At the r2SCAN+rVV10 level, ordered K₀.₅Li₁.₅Se in P3̄m1, trigonal shows a heat of formation of -1.38 eV per atom. According to r²SCAN, LiH in P6₃/mmc, hexagonal has a heat of formation of -0.44 eV per atom. When LiH (Fm-3m) is measured, the formation enthalpy is -90.5 kJ/mol (powder, tabulated standard enthalpy of formation). According to r2SCAN+rVV10, Sr₂Pt₂I in P6₃/mmc, hexagonal has a heat of formation of -1.21 eV per atom. At the r²SCAN level, LaSnH in Cmcm shows a heat of formation of -0.82 eV per atom. At the r2SCAN+rVV10 level, NbSe₂Br₂ in P1̄, triclinic shows a heat of formation of -0.90 eV per atom. At the r2SCAN+rVV10 level, Cs₃Na₂GeAs₃ in P6̄2m, hexagonal shows a heat of formation of -0.54 eV per atom. According to r2SCAN+rVV10, RhSBr in Pmmn has a heat of formation of -0.58 eV per atom. According to r2SCAN+rVV10, CsNbO₂F₂ in P31m, trigonal has a heat of formation of -3.17 eV per atom. At the r2SCAN+U level, CuCrO2 in Pnma shows a heat of formation of -1.57 eV per atom. When CuCrO2 (delafossite 3R, R-3m) is measured, the formation enthalpy is -670.8 kJ/mol, or -1.738 eV/atom (powder, 298 K, third-law analysis of literature emf data with measured heat capacity). According to r2SCAN+rVV10, Cs₄BeN₂ in R3̄m, rhombohedral (spin polarisation off) has a heat of formation of -0.11 eV per atom. At the r2SCAN+rVV10 level, NaTaN₂ in R3̄m, rhombohedral shows a heat of formation of -1.16 eV per atom. At the PBEsol level, ScRhH₃ in Cmcm, orthorhombic shows a heat of formation of -0.65 eV per atom. According to r2SCAN+rVV10, NaPaO₃ in R3c, rhombohedral has a heat of formation of -3.32 eV per atom. According to r2SCAN+rVV10, Y₂C₂HBr in Cm, monoclinic has a heat of formation of -0.89 eV per atom. At the r2SCAN+rVV10 level, CH3NH3SnI3 in R3m shows a heat of formation of -0.39 eV per atom. According to r2SCAN+rVV10, La₂TeI₂ in P3̄m1, trigonal has a heat of formation of -1.73 eV per atom.